When orthorhombic Ag$_2$GeS$_2$Se$_2$Zn (Fmm2) is calculated with r²SCAN, the formation energy is -0.4 eV per atom.

We ran PET-MAD-S 1.6+D3(BJ) (machine-learned potential) on CdBi$_{2}$S$_{4}$ (R$\bar{3}$m) and found that its B$_{0}$ is 43 GPa.

We ran MS2 on HfWNbC$_{3}$ (P3m1) and found that its electronic DOS in a window of about ±0.2 eV centered on the Fermi energy is 0.340 states/eV per atom.

When Rh8AgAu (P2/m) is calculated with r²SCAN, the atomic volume is 14 A^3/atom.

We ran GGA-PBEsol on BaSrPb$_{2}$Te$_{4}$ (P2/m) and found that its lowest q = 0 optical phonon frequency ν$_{opt}$ (minus sign if imaginary) is 31.71 cm-1.

We ran MVS on 1T-TiS$_{2}$ (uniaxial strain ε = +2% along [0001]) and found that its calculated E$_{g}$ (direct) is 0.681 eV.

We ran PET-OMat-S (machine-learned potential) on In$_{3}$Ga$_{4}$AlAs$_{8}$ (Pm) ((010) in-plane biaxial strain of -1%) and found that its E$_{strained}$ − E$_{unstrained}$ is 1.808 meV atom⁻¹ and its mean in-plane stress (negative in compression) is -1.137 GPa.

We ran rev-vdW-DF2 on BiSb$_{3}$S$_{2}$Se$_{2}$Te$_{2}$ (Pm) (uniaxial strain ε = -2.4% along [100]) and found that its E$_{strained}$ − E$_{unstrained}$ is 2.981 meV atom⁻¹ and its uniaxial stress (tension positive) is -1.349 GPa.

We ran rVV10 on C$_{12}$H$_{32}$N$_{2}$O$_{9}$ (C2) (remark: doubtful) and found that its electron band mass is 6.18 m0.

We ran PET-MAD-S 1.6 (machine-learned potential) on Cs$_{2}$ScAlF$_{4}$Cl$_{4}$ (I4/mmm) and found that its B$_{0}$ is 49 GPa.

When Pb$_{3}$Zn$_{2}$S$_{2}$Te$_{3}$ (Imm2) is calculated with BEEF-vdW, the direction-averaged hole mass m$_{h}$ (harmonic mean) is 0.519 m0.

When RbHg2GaTe4 (I222) (on the lattice of RbHg2InTe4) is calculated with MGGAC (remark: doubtful), the direction-averaged hole mass m$_{h}$ (harmonic mean) is 1.237 m0.

When WCo$_{4}$Al$_{3}$ (I4/mmm) is calculated with DFT-LDA, the electronic DOS in a window of about ±0.2 eV centered on the Fermi energy is 0.761 states/eV per atom, the spin polarisation near the Fermi level is -14.19 %, the largest single-site spin moment (m$_{max}$) is 0.547 Bohr magnetons, the MAE per atom (> 0 for easy axis) is 0.016 meV atom⁻¹, the E$_{MCA}$/V (easy axis positive) is 0.212 MJ/m³ and the orbital moment of the most magnetic element is 0.034 Bohr magnetons.

We ran r²SCAN on ScAuAl (P$\bar{6}$2c) ((10$\bar{1}$0) in-plane biaxial strain of +0.8%) (remark: doubtful: the k-mesh, or the interpolation on it, may be too coarse) and found that its E$_{strained}$ − E$_{unstrained}$ is 1.336 meV atom⁻¹.

When BiMnO3 (C2/c) is measured, the net moment is 0.78 μB/atom (at 5 K). When BiMnO3 (R3m) is calculated with optB88-vdW, the net spin moment is 0.8 Bohr magnetons per atom.

We ran MS-PBEl on HfPd (P4/nmm) and found that its atomic volume is 18 A^3/atom.

We ran r²SCAN on MnIr$_{2}$Sn$_{4}$ (R$\bar{3}$m) (constrained to the MnIr$_{2}$Al$_{4}$ lattice) and found that its elastic modulus C$_{33}$ is 553.2 GPa, its elastic modulus C$_{44}$ is 86.29 GPa, its polycrystalline Poisson's ratio ν (Hill average) is 0.392, its aggregate compressional wave velocity V$_{P}$ is 5.959 km/s, its speed of sound (shear waves, polycrystal) is 2.509 km/s and its Debye temperature from elastic constants is 343.2 K.

We ran HSE12 on HfNb$_{2}$Cr$_{2}$N$_{5}$ (Imm2) and found that its largest single-site spin moment (m$_{max}$) is 2.841 Bohr magnetons.

When MoRh$_{5}$ (Cmmm) is calculated with GGA-PBEsol, the electronic DOS in a window of about ±0.2 eV centered on the Fermi energy is 0.812 states/eV per atom, the VRH shear modulus G is 168.1 GPa, the Hill-averaged Young's modulus is 423.9 GPa, the polycrystalline Poisson's ratio ν (Hill average) is 0.261, the aggregate compressional wave velocity V$_{P}$ is 6.499 km/s and the speed of sound (shear waves, polycrystal) is 3.698 km/s.

We ran GGA-PBEsol on wurtzite-stannite Cu$_{2}$HgGeS$_{4}$ (Pmn2$_{1}$) ((010) in-plane biaxial strain of +2.25%) and found that its E$_{strained}$ − E$_{unstrained}$ is 7.569 meV atom⁻¹ and its mean in-plane stress (negative in compression) is 2.774 GPa.

When CaPbHgO$_{2}$Cl$_{2}$ (Cm) is calculated with WC, the electron band mass is 0.67 m0.

We ran PET-OMAD-S (machine-learned potential) on ZrGe (P63/mmc) (started as wurtzite) and found that its atomic volume is 25 A^3/atom.

When CuCo$_{3}$Al$_{2}$ (P4/mmm) is calculated with MACE-MPA-0 (machine-learned potential), the B$_{0}$ is 182 GPa.

We ran rSCAN on alpha-V$_{2}$O$_{5}$ (Pmmn) (shear strain of +3% between the [001] and [010] directions) and found that its electron band mass is 2.73 m0.

We ran PET-OMat-S (machine-learned potential) on Mn$_{2}$Ni$_{2}$Al$_{7}$ (C2/m) and found that its lowest q = 0 optical phonon frequency ν$_{opt}$ (minus sign if imaginary) is 118.1 cm-1.

When Pb$_{7}$S$_{3}$Se$_{3}$Te (R3m) ((0001) in-plane biaxial strain of +1%) is calculated with GGA-PBEsol, the E$_{strained}$ − E$_{unstrained}$ is 1.246 meV atom⁻¹ and the mean in-plane stress (negative in compression) is 0.735 GPa.

We ran SevenNet-0 (machine-learned potential) on NpPd$_{5}$Al$_{2}$ (I4/mmm) (remark: not the ground state) and found that its formation energy is -0.6 eV per atom.

When V$_{3}$Cr$_{3}$RhGa (R3) is calculated with r²SCAN, the calculated band-gap energy is 0.0 eV.

We ran r²SCAN on Ge$_{6}$Si$_{3}$C (R3m) and found that its unit-cell parameter a is 3.827 Å, its lattice parameter c is 46.88 Å, its calculated density is 4.459 g/cm³ and its average nearest-neighbor distance is 2.282 Å.

We ran GGA-PBEsol on TiFeNiAl (F-43m) and found that its formation energy is -0.6 eV per atom.

We ran MACE-MPA-0 (machine-learned potential) on Cu2FeGaSe4 (I-42m) and found that its elastic modulus C$_{44}$ is 29.40 GPa, its polycrystalline Poisson's ratio ν (Hill average) is 0.344, its aggregate compressional wave velocity V$_{P}$ is 4.130 km/s, its speed of sound (shear waves, polycrystal) is 2.015 km/s and its Debye temperature from elastic constants is 239.9 K.

We ran HSE on Cd3Sn2Se2Te3 (C2/m) (-1.5% biaxial strain in the (001) plane) and found that its atomic volume is 27 A^3/atom.